{"compound": "Nb2VMn3", "space_group": "P4/mmm, No. 123", "method": "PBEsol", "elastic constant C33 [GPa]": 467.3, "elastic constant C44 [GPa]": 69.33, "Poisson's ratio (Hill average)": 0.320, "longitudinal speed of sound in a polycrystal [km/s]": 6.669, "transverse speed of sound in a polycrystal [km/s]": 3.429, "elastic Debye temperature [K]": 485.2}
{"compound": "Sc2FeRuIn2", "space_group": "Amm2, No. 38", "method": "r2SCAN+rVV10", "remark": "doubtful: the gap is so narrow that the bands may be inverted", "electron effective mass [electron masses]": 6.91}
{"compound": "Pb4GeSn3", "space_group": "Cmm2, No. 35", "system": "+1.2% uniaxial deformation along [001]", "method": "PET-MAD-S 1.6 (machine-learned potential)", "lowest optical phonon at the zone centre (negative if imaginary) [cm⁻¹]": 22.09}
{"compound": "BaSrCa2I8", "space_group": "Immm, No. 71", "method": "HSE06", "remark": "doubtful: it includes the strain energy of another functional's geometry", "energy of mixing from SrCaI4 and BaCaI4 in the Cmmm structure [meV/atom]": 1.521}
{"compound": "La4Hg3Zn", "space_group": "P4/mmm, No. 123", "system": "at a pressure of 8 GPa", "method": "r2SCAN", "lowest optical phonon at the zone centre (negative if imaginary) [cm⁻¹]": 42.35}
{"compound": "LaPt2Cu2", "space_group": "P4/mmm, No. 123", "method": "MACE-MPA-0 (machine-learned potential)", "volume [Å³ per atom]": 19.0}
{"compound": "Ti4AuAg", "space_group": "P4/mmm, No. 123", "method": "AM05", "volume [Å³ per atom]": 16.6}
{"compound": "Ga2AlAs3", "space_group": "P31m, No. 157", "method": "PBEsol", "electron effective mass [electron masses]": 0.06}
{"compound": "ScCo2BSi", "space_group": "Fmm2, No. 42", "method": "r2SCAN+rVV10", "density of states within about 0.4 eV of the Fermi level [states/eV per atom]": 0.405}
{"compound": "Th2N2Se", "space_group": "P-3m1, No. 164", "system": "-1% uniaxial deformation along [1-100]", "method": "PBEsol", "static dielectric constant": 21.3}
{"compound": "MgRuGa", "space_group": "I4mm, No. 107", "method": "SevenNet-0 (machine-learned potential)", "remark": "without LO-TO splitting", "highest zone-center phonon [cm⁻¹]": 294}
{"compound": "NbSnS2Se2", "space_group": "P-3m1, No. 164", "system": "(0001) biaxial strain, ε_∥ = +2.4%, ε_⊥ = 0", "method": "r2SCAN+D3(BJ)", "density of states within about 0.2 eV of the Fermi level [states/eV per atom]": 0.400, "energy relative to the unstrained cell [meV/atom]": 13.24, "mean in-plane stress, positive in tension [GPa]": 3.751}
{"compound": "SrCaAuSb", "space_group": "I-4m2, No. 119", "method": "LDA", "highest zone-centre vibration of the computed cell [cm⁻¹]": 199.1, "energy of mixing from Sr2AuSb and Ca2AuSb in the Fm-3m structure [meV/atom]": 16.93}
{"compound": "ZrAuAl", "space_group": "F-43m, No. 216", "method": "DD-r2SCANH", "calculated smallest direct gap [eV]": 0.889}
{"compound": "Rb2Ca2H4ClF", "space_group": "I4/mmm, No. 139", "method": "SG4", "volume [Å³ per atom]": 20.0}
{"compound": "BaY2S2Se2", "space_group": "Cccm, No. 66", "method": "WC", "calculated smallest direct gap [eV]": 2.302}
{"compound": "Bi2Ti4O11", "space_group": "C2/m, No. 12", "system": "+1% (001) biaxial strain", "method": "HSE06", "remark": "without LO-TO splitting", "highest zone-center phonon [cm⁻¹]": 914}
{"compound": "TiN", "space_group": "Pm-3m, No. 221", "method": "SCAN", "remark": "doubtful: the cell isn't fully relaxed", "volume [Å³ per atom]": 11.6, "measured": "TiN (Fm-3m): volume = 9.49 Å³/atom (diffraction)"}
{"compound": "Tl3VSe3S", "space_group": "R3m, No. 160", "method": "HSE06", "formation energy [eV per atom]": -0.63}
{"compound": "Cs2FeCdC6N6", "space_group": "Fm-3m, No. 225", "system": "at a pressure of 4 GPa", "method": "mBEEF", "volume [Å³ per atom]": 18.3}
{"compound": "YScIn2N4", "space_group": "I-4m2", "system": "+4.5% biaxial strain in the (001) plane", "method": "SevenNet-l3i5 (machine-learned potential)", "volume [Å³ per atom]": 14.0}
{"compound": "Ca2Ag2Al", "space_group": "Immm, No. 71", "method": "r2SCAN", "volume [Å³ per atom]": 23.9}
{"compound": "Mg2Y2HgAu3", "space_group": "I4mm, No. 107", "method": "PBEsol", "calculated band gap [eV]": 0.00}
{"compound": "Y3InSc4Te4", "space_group": "I4mm, No. 107", "method": "r2SCAN", "remark": "doubtful: the cell and its end members may not have kept one structure", "energy of mixing from YScTe and InScTe in the P4/nmm structure [meV/atom]": 63.06}
{"compound": "Al5N3P2", "space_group": "R-3m, No. 166", "method": "PBEsol", "density of states within about 0.2 eV of the Fermi level [states/eV per atom]": 0.177}
{"compound": "Fe4Co5", "space_group": "I4/mmm, No. 139", "method": "r2SCAN", "remark": "doubtful: it relaxed to a cell whose proportions differ from the given one's by over 8%", "calculated band gap [eV]": 0.00}
{"compound": "PbTe2", "space_group": "I4/mcm, No. 140", "system": "+2.25% shear, axes [110] and [001]", "method": "PBEsol", "remark": "without LO-TO splitting", "highest zone-center phonon [cm⁻¹]": 167}
{"compound": "ScAlTa2O8", "space_group": "Cmmm, No. 65", "method": "mBEEF", "remark": "doubtful: it includes the strain energy of another functional's geometry", "formation energy [eV per atom]": -3.25}
{"compound": "Ga2Al2N3As", "space_group": "P3m1, No. 156", "system": "(0001) biaxial strain, ε_∥ = +3%, ε_⊥ = 0", "method": "PBEsol", "calculated band gap [eV]": 0.00}
{"compound": "InMnSn", "space_group": "P4/nmm, No. 129", "method": "AM05", "density of states within about 0.2 eV of the Fermi level [states/eV per atom]": 0.619, "largest spin moment on one atom [μB]": 2.930}
{"compound": "Fe6SbSi", "space_group": "P4/mmm", "method": "PET-OMat-S (machine-learned potential)", "formation energy [eV per atom]": -0.09}
{"compound": "Ti3InB", "space_group": "Pm-3m", "method": "r2SCAN+SOC", "volume [Å³ per atom]": 16.1}